1. Pb4S6SeSn3 (space group Cm), uniaxial [010] strain of +2%: HSE06 unit-cell parameter b 4.271 Å, crystallographic density D_x 6.498 g/cc, mean nearest-neighbour (NN) spacing 2.793 Å
2. AsF3 (space group Ama2): HSE06+D3 (remark: doubtful: two programs disagree under rev-vdW-DF2) unit-cell parameter b 7.453 Å, c lattice constant 5.111 Å
3. C2H8FN4O4P (space group Cc): r2SCAN+D3(BJ) (remark: doubtful: two programs disagree under rVV10) unit-cell parameter b 6.914 Å [observed: a = 6.657, b = 6.995, c = 16.288 Å (single crystal, 119.8 K, single-crystal X-ray diffraction, on the paper's own axes)]
4. CH3Cl (space group P2_1/c): rVV10 unit-cell parameter b 8.567 Å, c lattice constant 7.270 Å, crystallographic density D_x 1.385 g/cc, mean nearest-neighbour (NN) spacing 1.236 Å, conventional unit-cell parameter β 109.4 degrees
5. F5O2Pd (space group P1), pressurized to 1.5 GPa: r2SCAN+D3(BJ) (remark: doubtful: two programs disagree under rev-vdW-DF2) unit-cell parameter b 4.686 Å, shortest O–X distance (X in the first shell) 1.164 Å, distance from O to its farthest first-shell neighbor 1.164 Å
6. C8H18N2O4 (space group C2/m): r2SCAN+D3(BJ) (remark: doubtful: two programs disagree under rVV10) unit-cell parameter b 6.847 Å [observed: a = 13.17, b = 7.182, c = 5.798 Å (single crystal, 298 K, single-crystal X-ray diffraction, on the paper's own axes)]
7. C6H5NO2 (space group P-1), pressurized to 1 GPa: HSE06+D3 (remark: doubtful: two programs disagree under rVV10) unit-cell parameter b 6.952 Å, c lattice constant 7.265 Å, distance from C to its farthest first-shell neighbor 1.493 Å, volumetric change -6.311 %
8. AlAs3B5N3 (space group Amm2): r2SCAN+rVV10 unit-cell parameter b 2.850 Å, c lattice constant 16.70 Å, crystallographic density D_x 3.563 g/cc, mean nearest-neighbour (NN) spacing 1.652 Å
9. PdGa2F8 (space group C2/m): rev-vdW-DF2 (remark: doubtful) unit-cell parameter b 5.278 Å, c lattice constant 4.855 Å
10. BaAu2SiS3Se (space group P1): r2SCAN (remark: doubtful: two programs disagree under PBEsol) unit-cell parameter b 6.436 Å
11. Cu2K2Se4Ti (space group C222): HSE06 (remark: doubtful: two programs disagree under PBEsol) unit-cell parameter b 13.42 Å
12. Sr2RuFeO6 (space group C2/m), +0.5% uniaxial strain along [100]: HSE06 unit-cell parameter b 5.525 Å, c lattice constant 5.567 Å, crystallographic density D_x 5.903 g/cc, mean nearest-neighbour (NN) spacing 2.068 Å, shortest O–X distance (X in the first shell) 1.937 Å, distance from O to its farthest first-shell neighbor 2.004 Å